As measured, ScP (Fm-3m) has a band gap of 1.1 eV. Within RPBE, rock-salt scandium monophosphide is found to have a calculated Eg of 0.0 eV.
In the lab, SrSe (NaCl type, Fm-3m) at ambient pressure shows an optical gap of 3.73 eV (300 K, absorption edge). rock-salt SrSe in Fm-3m (at 4 GPa) was studied in PBEsol0, where its calculated Eg equals 3.8 eV.
Experiment gives unstrained BP (adamantine, F-43m) a band gap of 2.0 eV (300 K). zinc-blende boron monophosphide (+1% uniaxial strain along [111], other dimensions held) was studied in GFN1-xTB (tight binding), where its calculated Eg equals 2.1 eV.
In the lab, unstrained LiZnP (F-43m) shows a band gap of 2.04 eV (optical measurement at room temperature). LiZnP in F-43m (-2.25% uniaxial strain along [111], other dimensions held) was studied in HSE06@PBE, where its calculated Eg equals 1.8 eV.
Measurements on CdTe (P63mc) find a band gap of 1.47 eV (film, UV-Vis absorption). Within HSE06, wurtzite cadmium(II) telluride in P63mc is found to have a calculated Eg of 1.6 eV.
B2NAs in P-4m2 (+3% uniaxial strain along [110], other dimensions held) was studied in revTPSS, where its calculated Eg equals 0.0 eV.
Ru3Rh in Pm-3m was studied in r²SCAN, where its calculated Eg equals 0.0 eV.
Within HSE06@PBE, silver hexachloroplatinate(IV) in Fm-3m is found to have a calculated Eg of 2.7 eV.
When GaSb (F-43m) is measured, the band gap is 0.81 eV (zincblende, 4 K). Within B3PW91, zinc-blende gallium(III) antimonide in F-43m is found to have a calculated Eg of 1.0 eV.
rhombohedral KNbO3 in R3m (-2.25% biaxial strain in the (0001) plane, other dimensions held) was studied in LAK, where its calculated Eg equals 3.0 eV.
As measured, SnO2 (P42/mnm) has a band gap of 3.5 eV (n-type electrode). tetragonal rutile tin(IV) oxide was studied in HSE06@PBE, where its calculated Eg equals 2.7 eV.
In the lab, unstrained ZnAl2Se4 (I-4) shows a band gap of 3.68 eV (single crystal, 10 K, direct, from A exciton series limit, E||c, excitonic reflection spectra). Within PBEsol+D3, defect chalcopyrite zinc aluminum selenide (on the lattice of CdAl2Se4) is found to have a calculated Eg of 2.1 eV.
PdAuSn in I4/mmm (on the lattice of CuAuSn) was studied in PBE, where its calculated Eg equals 0.0 eV.
When TlBiS2 (R-3m) is measured, the band gap is 0.4 eV. thallium bismuth disulfide in R-3m was studied in HSE06, where its calculated Eg equals 0.7 eV.
Lu3InC in Pm-3m was studied in LDA, where its calculated Eg equals 0.0 eV.
Within LDA, K4HI3 in Pm-3m is found to have a calculated Eg of 3.1 eV.
Mg8Pb3Ge in Pm-3m was studied in PBEsol, where its calculated Eg equals 0.0 eV.
Experiment gives unstrained GaAs (F-43m) a band gap of 1.42 eV (298 K, direct). Within GW (G0W0 from PBE), cubic gallium monoarsenide (+2.25% shear strain between [110] and [001]) is found to have a calculated Eg of 0.7 eV.
Within LDA, Ta3InC in Pm-3m is found to have a calculated Eg of 0.0 eV.
NaTlO2 in R-3m was studied in PBE0@PBE, where its calculated Eg equals 2.4 eV.
When unstrained ZnS (2H, P63mc) is measured, the band gap is 3.91 eV (2 K, gap at Gamma). Within HSE06, wurtzite ZnS in P63mc (+3% biaxial strain in the (0001) plane, other dimensions held) is found to have a calculated Eg of 3.3 eV.
HfNiSi in F-43m was studied in HSE06, where its calculated Eg equals 0.9 eV.
Measurements on ZnTe (F-43m) find a band gap of 2.39 eV (2 K). Within PBE, zinc-blende ZnTe is found to have a calculated Eg of 1.1 eV.
CaSi2Ge2 in P-3m1 (on the lattice of CaAl2Ge2) was studied in PBE, where its calculated Eg equals 0.0 eV.
Within optB86b-vdW, MoVN2 in P-6m2 is found to have a calculated Eg of 0.0 eV.
As measured, unstrained InP (F-43m) has a band gap of 1.34 eV (298 K). zinc-blende InP in F-43m (-1% uniaxial strain along [111]) was studied in HSE06, where its calculated Eg equals 1.3 eV.
In2PAs in P-4m2 was studied in r²SCAN+rVV10, where its calculated Eg equals 0.6 eV.
Within LDA, ZrAg2Zn in Fm-3m is found to have a calculated Eg of 0.0 eV.
In experiments on CaS (Fm-3m), the band gap is 4.41 eV. rock-salt calcium monosulfide in Fm-3m was studied in GW (G0W0 from PBE), where its calculated Eg equals 4.0 eV.
Experiment gives unstrained BaF2 (Fm-3m) a band gap of 10.5 eV. cubic barium difluoride (-3% biaxial strain in the (111) plane) was studied in B3LYP, where its calculated Eg equals 9.2 eV.
B2AsBi in P-4m2 was studied in HSE03, where its calculated Eg equals 0.7 eV.
ReSTe in F-43m was studied in PBEsol (remark: doubtful: the gap is so narrow that the bands may be crossed or inverted), where its calculated Eg equals 0.1 eV.